Simulation summary

Task: estimate the RPA, on RPBE's structures result for the (10-14) surface of ScZrN2 (R-3m) (sites: 2).
Answer: CO adsorption energy E_ads calculated within the random-phase approximation (RPA) -0.33 eV

Q: What does r2SCAN meta-GGA give for CsAlSiO4 (#62)?
A: The mean atomic volume is 16.4 Å³ per atom.
In experiments on CsAlSiO4 (Pna21), the volume is 16.22 Å³/atom (diffraction).

Q: What does r2SCAN meta-GGA give for HoCu4Be (#187) (remark: 4f moments left out)?
A: The magnetic moment per atom is 0.00 Bohr magnetons per atom.

Task: estimate the r2SCAN meta-GGA result for ZrCuSiAs (#129).
Answer: mean atomic volume 16.2 Å³ per atom

Q: What does rev-vdW-DF2 give for Ne63Cl (#225) (remark: the magnetic order is undecided)?
A: The max. atomic moment is 0.91 μ_B, the saturation magnetic polarisation J_s is 0.01 T and the abs(P(E_F)) is 100 %.

Q: What does r2SCAN meta-GGA give for PdV2O6 (#15)?
A: The bulk modulus B is 59 GPa.

Q: What does r2SCAN+U, scaled to measurement give for CaAl2O4 (P21)?
A: The photoluminescence (PL) emission energy of divalent manganese from r2SCAN with a Hubbard U correction is 2.09 eV.

Task: estimate the r2SCAN meta-GGA result for the Sc4PtGe3 (112) surface (#25).
Answer: surface energy 1.27 J/m2

Q: What does r2SCAN+rVV10 give for the (041) surface of Sc3AlSi2 (Cmcm)?
A: The surface energy is 1.54 J/m2.

Q: What does r2SCAN meta-GGA give for the point defect C_i in Fe3Al2Si3 (#2)?
A: The interstitial carbon binding energy is -3.06 eV, the lattice volume expansion due to a single carbon interstitial is 13.1 Å^3 and the total magnetic moment of the cell with one extra C atom relative to the pristine cell is 2 μ_B.

Task: estimate the r2SCAN meta-GGA result for BaSr5Nb36O96 (#5).
Answer: magnetic moment per atom 0.00 Bohr magnetons per atom

Task: estimate the r2SCAN meta-GGA result for LaNi3B (#74).
Answer: ΔE_f -0.43 eV per atom

Task: estimate the r2SCAN+rVV10 result for aluminium sulphide (#167) (remark: with most of the surface rearranged).
Answer: degree of elongation of the equilibrium particle shape 1, equilibrium morphology flatness 1.43, percentage of total facet area from the dominant form in the equilibrium morphology 33 %, average surface energy of the equilibrium crystal shape 0.67 J/m2, 5 nm particle formation energy -1.146 eV per atom and sphericity of the Wulff shape 0.91

Q: What does r2SCAN meta-GGA give for FeSiB (C2/m)?
A: The shear modulus μ is 156 GPa and the Young's modulus E is 376 GPa.

Task: estimate the r2SCAN meta-GGA result for the Hf6OsBi2 (10-10) surface (#189).
Answer: workfunction 3.88 eV

Q: What does a calculation of effective masses (r2SCAN on HSE06's structure, without spin-orbit coupling) give for Cd2SnSiP4 (I-4)?
A: The depth of the highest opposite-spin valence state below the valence band maximum is 0.00 eV.